formula & space group & case & method & result & observed \\
\hline
Ga2 Mg4 Sr1 & Cmmm, #65 & (100) slab, film thickness 11.3 Å & PBEsol & density of states within about 0.2 eV of the Fermi energy 0.565 states/eV per atom & - \\
ordered Sn0.6Ge0.4 & Cm, #8 & indium on the germanium site (InGe) (next to 3 Ge and 1 Sn), 1/12 substitution & PBEsol & substitution energy E_sub 0.01 eV & - \\
Fe2 Pb2 Sn1 V1 & Amm2, #38 & - & r2SCAN & density of states within about 0.4 eV of the Fermi energy 0.585 states/eV per atom; spin polarization around the Fermi energy 1.53 %; maximum site-projected spin moment 2.692 μB; enthalpy of mixing ΔH_mix from the Cmmm end members VFe2Sn3 and VFe2Pb3 -2.189 meV atom⁻¹ & - \\
RuAl2 & Fddd & (100) surface, 5.9 Å film & PBEsol & workfunction 4.47 eV & - \\
O3 V1 Zn1 & P-1, #2 & (001) slab, film thickness 19.9 Å & r2SCAN & IP 5.29 eV & - \\
Mo1 Pd6 Zn1 & P4/mmm, #123 & niobium on the molybdenum site (NbMo), 1/4 substitution & PBEsol & substitution energy E_sub -1.73 eV & - \\
Au1 Ga2 Pt1 & P-3m1, #164 & silicon on the gallium site (SiGa), 8.33% Si doping & r2SCAN & density of states within about 0.4 eV of the Fermi energy 0.366 states/eV per atom & - \\
Rh2 Sn1 Ti1 & Immm, #71 & - & PET-OMAD-S (machine-learned potential) & isotropic shear modulus μ (Hill approximation) 80.75 GPa; Hill-averaged Young's modulus 212.3 GPa; Poisson's ratio ν_H in the Hill approximation 0.315; isotropic aggregate V_P 5.423 km s⁻¹; v_t (polycrystal) 2.821 km s⁻¹; Debye characteristic temperature from elastic data 379.1 K & - \\
L12 NbRh3 & - & aluminum on the rhodium site (AlRh), 8.33% Al doping & r2SCAN & density of states within about 0.4 eV of the Fermi energy 0.505 states/eV per atom & - \\
P1 W3 & C2, #5 & tellurium on the phosphorus site (TeP), 1/8 substitution & SOGGA & substitution energy E_sub 4.64 eV & - \\
chalcopyrite zinc germanium phosphide & I-42d, #122 & titanium on the germanium site (TiGe), 1/8 substitution & r2SCAN0 & calculated largest energy gap near the Fermi level 2.394 eV; calculated energy separation between the highest filled and lowest empty states 2.394 eV & undoped ZnGeP2 (chalcopyrite, I-42d): band gap = 2.2 eV (298 K) \\
S1 Te1 Ti1 & R-3m, #166 & freestanding sheet, layer count 2 & optB88-vdW & density of states within about 0.2 eV of the Fermi energy 0.513 states/eV per atom & - \\
ordered Hf0.5Ti0.5In0.5Al0.5 & P4mm, #99 & neutral missing aluminum atom (VAl), 32-site supercell, all Δμ = 0 relative to the elemental phases & r2SCAN & ΔE_f 3.23 eV & - \\
germanium monoxide (GeO) & Pca2_1, #29 & freestanding sheet, layer count 2 & LDA & effective mass of electrons 0.88 mₑ & - \\
C1 Mo6 N7 Nb2 & P3m1, #156 & bismuth on the molybdenum site (BiMo) (site 2 of 6), 16.7% Bi doping & PBEsol & a-axis lattice constant 2.915 angstrom; c-axis lattice parameter 23.80 angstrom; mean dopant–neighbour distance over the 6 closest atoms 2.724 angstrom; relative change in volume per atom 8.900 % & - \\
Gd1 Te2 Tl1 & R-3m, #166 & (11-20) slab, film thickness 8.8 Å & PBEsol & maximum site-projected spin moment 6.790 μB & - \\
MnCoPdAu6 & Cm & - & MACE-MPA-0 (machine-learned potential) & enthalpy of formation 0.01 eV/atom & - \\
Co5 Fe1 & P4/mmm, #123 & (110) slab, film thickness 6.9 Å & PBEsol & density of states within about 0.2 eV of the Fermi energy 1.209 states/eV per atom; spin polarization around the Fermi energy -70.23 %; maximum site-projected spin moment 2.909 μB & - \\
In1 O1 Sr3 & P6_3/mmc, #194 & - & MACE-MPA-0 (machine-learned potential) & average volume per atom 29.1 Å^3/atom & - \\
magnesium peroxide (MgO2) & Pa-3, #205 & - & r2SCAN+D3(BJ)-ATM & calculated lowest direct band-gap energy E_dir 4.852 eV & MgO2 (Pa-3): optical gap = 4.41 eV (nanostructure, UV-Vis absorption) \\
A-type Y2O3 & P-3m1 & P substituting for O (6-fold site), 1 in 18 & r2SCAN & calculated largest energy gap near the Fermi level 2.424 eV; calculated energy separation between the highest filled and lowest empty states 0.412 eV & undoped Y2O3 (Ia-3): band gap = 5.5 eV \\
ordered Cd0.2Hg0.8Se0.8Te0.2 & I-4m2, #119 & - & r2SCAN & a-axis lattice constant 4.442 angstrom; c-axis lattice parameter 31.08 angstrom; ρ 7.356 g/cc; mean nearest-neighbour (NN) spacing 2.697 angstrom; closest atom–atom distance 2.668 angstrom & - \\
Ti4HfGe3 & I4/mcm & - & PET-OMat-S (machine-learned potential) & average volume per atom 16.8 Å^3/atom & - \\
Al5P2Sb3 & R3m & (11-20) surface, 6.2 Å film & LDA & IP 5.23 eV & - \\